Simulation summary

Within LDA (VWN), a sheet of WSSe (P-3m1) (4 layers) is found to have a theoretical bandgap energy of 0.77 eV. Experiment gives WSSe (P3m1) an optical gap of 1.9 eV (film, 1 layer, 0 K, photoluminescence).

HfO$_{2}$(001) surface (Pbca) (15.1 Å film) was studied in vdW-DF-cx, where its theoretical bandgap energy equals 3.31 eV. Experiment gives bulk HfO2 (phase not stated) a band gap of 5.68 eV.

Within LDA, InGaAlAs$_{3}$(10-10) surface (P6$_{3}$mc) (7.1 Å film) is found to have a theoretical bandgap energy of 0.93 eV.

K5AuP2 (P63/mmc) was studied in HSE06+D3(BJ), where its theoretical bandgap energy equals 1.24 eV.

B31 RhGe(100) surface (11.3 Å film) was studied in PBEsol, where its theoretical bandgap energy equals 0.00 eV. Experiment gives bulk RhGe (B31 (MnP type), Pnma) a band gap of 0 eV (a metal, no gap).

Within PBEsol, the (010) surface of Cd4S2SeTe (Cm) (10.7 Å film) is found to have a theoretical bandgap energy of 1.37 eV.

A sheet of 2H-MoTe$_{2}$ (3 layers) was studied in LDA, where its theoretical bandgap energy equals 0.83 eV. Experimentally, MoTe2 (P63/mmc) has an optical gap of 1.1 eV (monolayer, direct).

ordered Ge$_{1.5}$Si$_{1.5}$N$_{4}$ (Imm2) was studied in PBEsol, where its theoretical bandgap energy equals 2.09 eV.